{"formula": "AlCuRuNb", "sg": "Pmmm, orthorhombic", "xc": "PBEsol", "volume [Å³ per atom]": 14.2}
{"formula": "t-Se", "case": "+1.6% biaxial strain in the (0001) plane", "xc": "optB88-vdW", "energy relative to the unstrained cell [meV/atom]": 0.867, "mean in-plane stress, positive in tension [GPa]": 0.393}
{"formula": "PtSe2", "case": "2D form", "xc": "PBEsol", "mean in-plane Young's modulus of the sheet [N/m]": 68.66}
{"formula": "monoclinic HfO2", "sg": "P21/c, monoclinic", "case": "-1.5% uniaxial strain along [010]", "xc": "PBE", "lattice constant a [Å]": 5.170, "lattice constant b [Å]": 5.112, "lattice constant c [Å]": 5.360, "density [g/cm³]": 10.02, "mean distance to the nearest neighbour [Å]": 2.071, "shortest distance from O to its first shell of neighbours [Å]": 2.036, "expt.": "HfO2 (P21/c): a = 5.117, b = 5.175, c = 5.291 Å (on the paper's own axes); unstrained HfO2 (monoclinic, baddeleyite type, P21/c): density 10.108 g/cm³ (298 K, X-ray density)"}
{"formula": "AgAu2Zr5Hf", "sg": "Fmm2, orthorhombic", "case": "+4.5% biaxial strain in the (001) plane, other dimensions held", "xc": "r²SCAN", "density of states within about 0.2 eV of the Fermi level [states/eV per atom]": 0.530, "energy relative to the unstrained cell [meV/atom]": 62.11, "mean in-plane stress, positive in tension [GPa]": 9.617}
{"formula": "CdSb2SnS6", "case": "2D form", "xc": "optB88-vdW", "ionization potential [eV]": 6.12}
{"formula": "Sn3Ge3N8", "sg": "Pm", "xc": "mBJ", "remark": "doubtful", "hole mass (harmonic mean over directions) [m_e]": 2.454}
{"formula": "Zn7S4Se3", "sg": "R3m", "case": "R3m order with 29% unlike pairs", "xc": "PBE0", "calculated band gap [eV]": 3.24}
{"formula": "MgCu6Zn", "sg": "P4/mmm", "case": "-0.8% biaxial strain in the (110) plane", "xc": "r²SCAN", "density of states within about 0.2 eV of the Fermi level [states/eV per atom]": 0.280, "energy relative to the unstrained cell [meV/atom]": 1.455, "mean in-plane stress, positive in tension [GPa]": -1.887}
{"formula": "TiTaC2", "sg": "P2/m", "case": "-1.5% uniaxial strain along [001]", "xc": "r²SCAN", "volume [Å³ per atom]": 10.6}
{"formula": "Al2GaIn2Sb5", "sg": "Cm, monoclinic", "case": "-4.5% biaxial strain in the (001) plane, other dimensions held", "xc": "PBEsol", "hole mass (harmonic mean over directions) [m_e]": 0.131, "energy relative to the unstrained cell [meV/atom]": 52.71, "mean in-plane stress, positive in tension [GPa]": -6.388}
{"formula": "Sn2S3Se", "sg": "Ima2, orthorhombic", "case": "-1% biaxial strain in the (001) plane", "xc": "PBE", "longest distance from Sn to its first shell of neighbours [Å]": 2.709, "strain normal to the (001) plane [%]": 0.526}
{"formula": "GeO", "sg": "Pnma, orthorhombic", "xc": "rSCAN", "mean electron effective mass [electron masses]": 0.55}
{"formula": "AlB2N3", "sg": "Cmcm, orthorhombic", "xc": "rev-vdW-DF2", "remark": "doubtful", "hole mass (harmonic mean over directions) [m_e]": 1.012}
{"formula": "β-Zr", "sg": "Im-3m, cubic", "xc": "r²SCAN", "density of states within about 0.2 eV of the Fermi level [states/eV per atom]": 1.768, "mean Fermi velocity [10⁵ m/s]": 4.095}
{"formula": "AlHf6SiC4", "sg": "P-6m2, hexagonal", "xc": "optB88-vdW", "calculated band gap [eV]": 0.00}
{"formula": "Na2BaS2", "sg": "P-3m1, trigonal", "case": "on the lattice of BaAg2S2", "xc": "r2SCAN+D3(BJ)", "calculated smallest direct gap [eV]": 3.700}
{"formula": "NiTiHfSi2", "sg": "I-4m2, tetragonal", "xc": "SevenNet-l3i5 (machine-learned potential)", "shear modulus (Hill average) [GPa]": 30.31, "Young's modulus (Hill average) [GPa]": 84.73, "elastic constant C11 [GPa]": 156.3, "elastic constant C12 [GPa]": 151.0, "elastic constant C13 [GPa]": 96.22, "elastic constant C33 [GPa]": 246.4}
{"formula": "InP", "case": "+2% uniaxial strain along [111]", "xc": "PET-MAD-S 1.6+D3(BJ) (machine-learned potential)", "lowest optical phonon at the zone centre (negative if imaginary) [cm⁻¹]": 290.0}
{"formula": "InScN2", "sg": "R-3m, rhombohedral", "xc": "PBEsol", "calculated band gap [eV]": 1.85}
{"formula": "TiO2", "sg": "P3221, trigonal", "xc": "MACE-MPA-0+D3(BJ) (machine-learned potential)", "formation energy [eV per atom]": -3.09, "expt.": "TiO2 (phase not stated): formation enthalpy -944.7 kJ/mol (298 K)"}
{"formula": "Al2BiScO6", "sg": "R3, rhombohedral", "case": "+1.6% uniaxial strain along [1-100]", "xc": "GLLB-SC", "calculated band gap [eV]": 5.13}
{"formula": "Al2GaScO6", "sg": "Cm, monoclinic", "xc": "rSCAN", "calculated smallest direct gap [eV]": 4.635}
{"formula": "Al2PtRh", "sg": "P4/mmm, tetragonal", "xc": "PBE", "resistivity times mean free path, ρλ (along c) [10⁻¹⁶ Ω m²]": 24.05}
{"formula": "hcp Mn", "xc": "PBEsol", "density of states at the Fermi level [states/eV per atom]": 1.377, "mean Fermi velocity [10⁵ m/s]": 3.199, "energy relative to the P4132 structure [meV/atom]": -4.53}
{"formula": "HgCdAsBr", "sg": "R3m, rhombohedral", "xc": "HSEsol", "calculated band gap [eV]": 0.00}
{"formula": "Al10TiW", "sg": "P312, trigonal", "case": "-3% uniaxial strain along [0001], other dimensions held", "xc": "PBEsol", "mean distance to the nearest neighbour [Å]": 2.707, "shortest distance from Al to its first shell of neighbours [Å]": 2.696, "longest distance from Al to its first shell of neighbours [Å]": 2.867}
{"formula": "SbBP2", "sg": "P3m1, trigonal", "case": "on the lattice of AlBP2", "xc": "LDA (VWN)", "remark": "doubtful", "mean Fermi velocity [10⁵ m/s]": 5.679}
{"formula": "simple cubic Sb", "xc": "PBE", "remark": "doubtful", "density of states within about 0.2 eV of the Fermi level [states/eV per atom]": 0.500}
{"formula": "InCu", "sg": "Imma, orthorhombic", "xc": "vdW-DF-C09", "calculated band gap [eV]": 0.00}
{"formula": "WHfO5", "sg": "Pm, monoclinic", "case": "+2% biaxial strain in the (001) plane", "xc": "PBEsol", "volume [Å³ per atom]": 14.0}
{"formula": "AlH3", "sg": "R-3c, rhombohedral", "xc": "PBE", "lowest optical phonon at the zone centre (negative if imaginary) [cm⁻¹]": 309.8}